First-principles data

According to rSCAN, PbSi5C3Ge3 [P3m1] has an enthalpy of formation of 0.3 eV per atom.
At the r²SCAN level, monoclinic Hf₂MoWO₁₀ [Pm] (-0.5% biaxial strain in the (001) plane) shows an average electron effective mass of 1.00 m_e.
At the r²SCAN level, Sr3TiFe2O9 [P4/mmm] (+1.6% uniaxial strain along [110]) shows an a of 3.891 Å, a lattice constant c of 11.53 Å, a ρ of 5.391 g/cc, a nearest-neighbor distance averaged over all atoms of 2.085 Å, a shortest Ti–X distance (X in the first shell) of 1.945 Å and a longest Ti bond length in the first coordination shell of 1.958 Å.
At the r²SCAN level, orthorhombic ScSnBr₅ [Immm] shows a ρ of 3.711 g/cc, a nearest-neighbor distance averaged over all atoms of 2.668 Å, an a of 5.203 Å, a cell length b of 8.811 Å, a lattice constant c of 10.99 Å and a mean first-shell distance ⟨R⟩ for the Br site of 2.636 Å.
At the PBEsol level, Cu2GaInO4 [P-3m1] (remark: doubtful) shows a harmonic average of the effective mass of holes over crystal directions of 2.884 m_e.
According to PBEsol, HfPt7 [I4/mmm] has an electronic DOS in a window of about ±0.2 eV centered on the Fermi energy of 0.891 states/eV per atom.
According to r²SCAN, monoclinic Cs₄NiO₄ [C2/m] has an enthalpy of formation of -1.2 eV per atom.
According to r²SCAN, monoclinic ZrW₂HfC₄ [C2/m] (on the lattice of ZrW2TaC4) has a nearest-neighbor distance averaged over all atoms of 2.204 Å and an average of the 6 shortest interatomic distances from the Hf site of 2.266 Å.
At the OFR2 level, tetragonal NaInS₂ [I-42d] (remark: doubtful: it includes the strain energy of another functional's geometry) shows an enthalpy of formation of -1.0 eV per atom.
According to r2SCAN+rVV10, orthorhombic Cr₂Se₂ClI [Pmm2] (+2% biaxial strain in the (001) plane) has an average volume per atom of 25 Å³/atom.
At the HSEsol level, orthorhombic Sr₄As₂ClBr [Cmmm] (P2/m order with 62% unlike pairs) shows a computed band gap of 0.5 eV.
At the RPA@r2SCAN level, tetragonal Ru₂NiAl [P4/mmm] shows an enthalpy of formation of -0.2 eV per atom.
According to PBEsol, tetragonal Ba₂CaF₆ [I4/mmm] has an enthalpy of formation of -3.8 eV per atom.
According to HSE06, RbBrCl2 [R-3m] (-1% biaxial strain in the (0001) plane) has an average volume per atom of 32 Å³/atom.
At the HSE06 level, monoclinic Na₆CrFeSi₂C₂O₁₄ [Pm] (+1.5% shear strain between [010] and [100]) (remark: not the ground state) shows a largest atomic spin magnetic moment of 4.129 μ_B, a total energy per atom referenced to zero strain of 0.287 meV/atom and a shear stress of 0.535 GPa.
Experimentally, LuB2C2 (phase not stated) has a band gap of 0 eV (a metal, no gap). At the WC level, LuB2C2 [P4/mbm] shows a computed band gap of 0.0 eV.
As measured, unstrained SiO2 (P42/mnm) has an optical gap of 8.75 eV (single crystal, 290 K, optical absorption threshold). At the r²SCAN level, hexagonal SiO₂ [P6₂22] (+2.4% uniaxial strain along [0001]) shows a computed minimum direct energy gap of 6.356 eV.
According to PET-MAD-S 1.6 (machine-learned potential), tetragonal CaLiSeF [P4/nmm] (on the lattice of SrLiSeF) has a K0 of 34 GPa.
At the SevenNet-l3i5 (machine-learned potential) level, CuZr [Cm] shows an average volume per atom of 18 Å³/atom.
According to r2SCAN-L, rhombohedral YGaN₂ [R-3m] has a computed minimum direct energy gap of 2.047 eV.
According to r²SCAN, cubic HfNi₄Hg [F-43m] has a Hill-averaged Poisson ratio of 0.312, a vL (polycrystal) of 4.854 km s⁻¹, a shear sound speed (polycrystalline) of 2.536 km s⁻¹ and a θD^el of 357.6 K.
At the PET-MAD-S 1.6 (machine-learned potential) level, Pd3Ga [Pm-3m] shows a K0 of 160 GPa.
At the LAK level, orthorhombic In₂Ga₂SeTe₃ [Fmm2] (remark: doubtful: it includes the strain energy of another functional's geometry) shows an enthalpy of formation of -0.3 eV per atom.
According to LDA, tetragonal Ta₂Cr₃ [I4/mmm] (remark: doubtful: it includes the strain energy of another functional's geometry) has an enthalpy of formation of 0.0 eV per atom.
According to HSEsol, monoclinic Fe₅Ga [C2/m] (spins ferromagnetic) has a net magnetization of 2.3 μB/atom.
At the PET-MAD-S 1.6+D3(BJ) (machine-learned potential) level, trigonal W₃S₂Te₄ [P3m1] (at 4.5 GPa) shows an average volume per atom of 21 Å³/atom.
According to HSE06, tetragonal Ba₂PbSi₂O₇ [I4/mmm] (at 10 GPa) has a computed minimum direct energy gap of 4.291 eV.
According to HSE06, MgPdGa [P21/c] has an average volume per atom of 17 Å³/atom.
At the HISS level, tetragonal Sr₂ZrPt₃Sb₄ [P-4m2] shows a computed band gap of 0.0 eV.
At the PBEsol level, monoclinic ordered Mg₀.₂₅Hg₀.₇₅Se [Pc] (+2% uniaxial strain along [001]) shows an average volume per atom of 28 Å³/atom.
According to PBEsol+SOC, tetragonal Sc₂FeGaC [P4/mmm] has an electronic DOS in a window of about ±0.2 eV centered on the Fermi energy of 0.634 states/eV per atom.
At the HISS level, rhombohedral CsUF₆ [R-3] shows a computed band gap of 6.2 eV.